compound, symmetry, system, functional, remark, result, experiment
Hf2NbTiSi4, Pm, -, SevenNet-0 (machine-learned potential), -, lowest ω_opt(Γ) (< 0 if imaginary) 79.81 cm^-1, -
Na6Te2O8FCl, Fm-3m, -, PBE+D4, -, mean atomic volume 17.4 A^3/atom, -
Si3C, P3m1, at p = 1.5 GPa, DFT-PBEsol, -, volume change -1.947 %, -
Heusler LiAg2Sn, Fm-3m, -, DFT-r2SCAN, -, mean atomic volume 18.2 A^3/atom, "volume = 17.90 Å³/atom (293 K, diffraction)"
MnNi2Si, Fm-3m, -, DFT-PBEsol, "doubtful: the average over energy may be far from the value at the Fermi level itself, and can even change the other way", DOS near EF (about ±0.4 eV) 0.651 states/eV per atom, -
CrNbS4, P-6m2, +1% biaxial strain parallel to (0001), rev-vdW-DF2, doubtful, DOS near EF (about ±0.2 eV) 0.517 states/eV per atom; strain energy per atom 2.701 meV/atom; direction-averaged in-plane stress σip (positive for tension) 2.307 GPa, -
K3LiO2, Pn-3m, at p = 16 GPa, PET-OMat-S (machine-learned potential), -, mean atomic volume 15.2 A^3/atom, -
1T-VTe2, P-3m1, -, DFT (LDA), doubtful: it includes the strain energy of another functional's geometry, ΔEf -0.29 eV atom⁻¹, -
SnSe, -, "sheet, -1% biaxial strain in its plane", DFT-PBEsol, -, reciprocal of the direction-averaged inverse hole effective mass 0.114 m0, -
hexagonal TaB2, -, -, DFT-PBE, -, ΔEf -0.65 eV atom⁻¹, formation enthalpy = -209.2 kJ/mol (298 K)
Hg2SeTe, R3m, at p = 3 GPa, Stillinger-Weber (force field), -, mean atomic volume 29.0 A^3/atom, -
rock salt ScAs, -, -, SevenNet-0 (machine-learned potential), -, incompressibility 80 GPa, -
wurtzite CdTe, -, at p = 2 GPa, PBE0, -, calculated bandgap energy 2.17 eV, "CdTe (P63mc): band gap = 1.47 eV (film, UV-Vis absorption)"
AlB2-type HfB2, -, -, DFT (LDA), without LO-TO splitting, highest-frequency Γ mode without LO–TO splitting 849 cm^-1, -
ScNbO4, P-4m2, -, DFT-PBE, -, mean atomic volume 10.8 A^3/atom, -
Ta3NbTi2C6, C2, -, DFT-r2SCAN, -, DOS near EF (about ±0.4 eV) 0.297 states/eV per atom, -
beta-Mg2SiO4, -, +0.5% uniaxial strain parallel to [001], PET-OMAD-S (machine-learned potential), -, mean atomic volume 9.7 A^3/atom, unstrained Mg2SiO4 (Imma): volume = 9.61 Å³/atom (diffraction)
CaC2-type BaO2, -, -, PBE+D3(BJ), -, mean atomic volume 16.8 A^3/atom, volume = 16.52 Å³/atom (diffraction)
half-Heusler IrMnSb, F-43m, +2.4% uniaxial strain parallel to [001], DFT-PBEsol, -, DOS near EF (about ±0.2 eV) 0.445 states/eV per atom; mean carrier speed at the Fermi energy 4.189 10⁵ m/s; spin polarization P close to the Fermi level 61.94 %; largest atomic spin magnetic moment 3.216 μ_B; strain energy per atom 3.513 meV/atom; σ_uniaxial (tensile > 0) 2.507 GPa, -
Na3AsS4, I-43m, on the lattice of Na3SbS4, DFT-r2SCAN, -, mean nearest-neighbor separation 2.462 Å; As-site bond length averaged over the 4 nearest neighbours 2.183 Å, -
ZnGa6SiN8, P-42m, +3.6% [110]/[001] shear strain, GLLB-SC, -, conduction-band effective mass 0.21 m0, -
PtNi7Si8, Cm, "+3% strain along [010], no Poisson relaxation", MACE-MPA-0 (machine-learned potential), -, strain energy per atom 5.768 meV/atom; σ_uniaxial (tensile > 0) 4.817 GPa, -
PdP2, C2/c, -, HSEsol, -, calculated lowest direct band-gap energy E_dir 1.430 eV, -
RuSi, P213, using the FeSi cell parameters, DFT-PBEsol, -, lowest ω_opt(Γ) (< 0 if imaginary) 210.1 cm^-1, -
PdNi5Al6, C2/m, -, DFT-PBEsol, -, DOS near EF (about ±0.4 eV) 0.407 states/eV per atom, -
Sn2S3O12, R-3, -1% biaxial strain parallel to (0001), HSE06@PBE, -, calculated bandgap energy 4.23 eV, -
Y3Sc2InN6, Cm, -1.5% biaxial strain parallel to (010), DFT-PBEsol, -, maximum first-shell bond length around indium 2.422 Å; out-of-plane strain normal to (010) 0.880 %, -
B2AsSb, P-4m2, +1% biaxial strain parallel to (001), DFT-r2SCAN, -, lowest ω_opt(Γ) (< 0 if imaginary) 161.2 cm^-1, -
WMoS2Se2, P3m1, +1% biaxial strain parallel to (0001), PBE+D3(BJ), -, strain energy per atom 2.799 meV/atom; direction-averaged in-plane stress σip (positive for tension) 2.505 GPa, -
SnGeSi6, R3m, at p = 3 GPa, DFT-PBE, -, lowest ω_opt(Γ) (< 0 if imaginary) 77.77 cm^-1, -
α-Na2MoO4, -, -, LAK, -, conduction-band effective mass 4.78 m0, -
HfTaSi3Ge, Cm, -, WC, -, DOS near EF (about ±0.4 eV) 0.404 states/eV per atom, -